DFT results

SnZr2SSe5 (space group Cm)
functional: HSE06+D3(BJ)
calculated smallest direct gap: 1.011 eV

PbSrBaF6 (space group Imm2), +2% strain applied along the [100] axis
functional: HSE06
calculated smallest direct gap: 6.775 eV
strain energy per atom: 1.387 meV per atom
axial stress under uniaxial loading (tensile positive): 1.371 GPa

rubidium lead trichloride (space group I4/mcm)
functional: SG4
calculated smallest direct gap: 2.254 eV

Te2Se (space group P6_3mc), +3% strain applied along the [0001] axis
functional: revM11
calculated smallest direct gap: 4.515 eV

AlGaFe (space group I4mm)
functional: PBE0
calculated smallest direct gap: 2.139 eV

Tl4CdHgSi2Se8 (space group P-42m), on the lattice of Tl4CdHgSi2Te8
functional: HSE06
calculated smallest direct gap: 1.788 eV
median optical transition energy: 4.886 eV

LaRbS2 (space group R-3m), at the lattice parameters of RbLaSe2
functional: HSE06
calculated smallest direct gap: 3.931 eV
harmonic average of the effective mass of holes over crystal directions: 0.794 m0

C4H7I2NS2 (space group Cc), at 10 GPa
functional: HSE06+D3(BJ)
calculated smallest direct gap: 3.111 eV
harmonic average of the effective mass of holes over crystal directions: 1.454 m0

SnHfSe4 (space group P-3m1), (0001)-plane biaxial strain: -1%
functional: rev-vdW-DF2
calculated smallest direct gap: 0.857 eV

Sb2Se3, sheet
functional: HSE06@PBE
calculated smallest direct gap: 1.452 eV

antimony selenoiodide (space group Pnma), biaxially strained by +2.25% in the (001) plane, cell otherwise fixed
functional: rev-vdW-DF2
calculated smallest direct gap: 1.306 eV

SrBaCs2Te2F2 (space group P4mm), pressurized to 6 GPa
functional: evGW0@PBEsol
calculated smallest direct gap: 2.407 eV

C10H4Cl2N2S (space group P-1), pressurized to 3 GPa
functional: r²SCAN
calculated smallest direct gap: 1.445 eV

Ir2SbAsS2 (space group P2_1)
functional: DSH
calculated smallest direct gap: 2.220 eV

CdInGaGeN4 (space group I-4), -1% uniaxial strain along [100]
functional: SOGGA11-X
calculated smallest direct gap: 3.588 eV

Al2In3P4Sb (space group R3m)
functional: HSE06
calculated smallest direct gap: 1.074 eV

C6H3I2NSe3 (space group P-1)
functional: LDA
calculated smallest direct gap: 0.683 eV

SbNS2Cl6 (space group Immm), at 8 GPa
functional: HSE06+D3
calculated smallest direct gap: 2.112 eV

Al5In2P7 (space group R3m), at the lattice parameters of Ga2Al5P7
functional: HSE06
calculated smallest direct gap: 2.890 eV

InBPSb (space group P3m1), -1.2% strain applied along the [1-100] axis
functional: HSE06
calculated smallest direct gap: 1.195 eV

Cd6Hg2S7Se (space group P3m1), (11-20)-plane biaxial strain: +2%
functional: HSE06
calculated smallest direct gap: 1.129 eV
strain energy per atom: 5.018 meV per atom
mean biaxial stress (tension positive): 1.683 GPa

Pt2SnHfS8 (space group P2/m)
functional: r²SCAN
remark: doubtful: the gap is so narrow that the bands may be crossed or inverted
calculated smallest direct gap: 0.988 eV

C6H12N2O4Sn (space group C2/c)
functional: HISS+SOC
calculated smallest direct gap: 5.704 eV

Ge3Cl8 (space group F-43c), at 4 GPa
functional: HSE06+D3(BJ)
calculated smallest direct gap: 5.105 eV
harmonic average of the effective mass of holes over crystal directions: 3.844 m0

CaGa2Se2Te2 (space group Cccm), +2.4% biaxial strain in the (001) plane
functional: PBEsol
calculated smallest direct gap: 1.017 eV

Ag2N2C2SO (space group Pm)
functional: DSH
calculated smallest direct gap: 4.735 eV

CdGa2O4 (space group R3m)
functional: PBEsol
calculated smallest direct gap: 0.846 eV
lab value: CdGa2O4 (Fd-3m): band gap 3.5 eV (powder, diffuse reflectance)

CaTiO3 (space group P4/mbm)
functional: HSE06
calculated smallest direct gap: 3.696 eV
median optical transition energy: 8.433 eV
lab value: CaTiO3 (orthorhombic perovskite, Pnma): smallest direct gap 3.5 eV (Gamma-Gamma, approximate)

C12H10I2ZnN2O4 (space group P-1)
functional: vdW-DF3-opt1
calculated smallest direct gap: 1.518 eV

Ge2S3H2 (space group R-3), pressurized to 4.5 GPa
functional: RS-DDH
calculated smallest direct gap: 3.476 eV

tin carbide (space group P6_3mc), -1.6% strain applied along the [11-20] axis
functional: optB88-vdW
calculated smallest direct gap: 1.207 eV

hexalithium uranate (space group R-3m), (0001)-plane biaxial strain: +3%
functional: HSE06
calculated smallest direct gap: 4.034 eV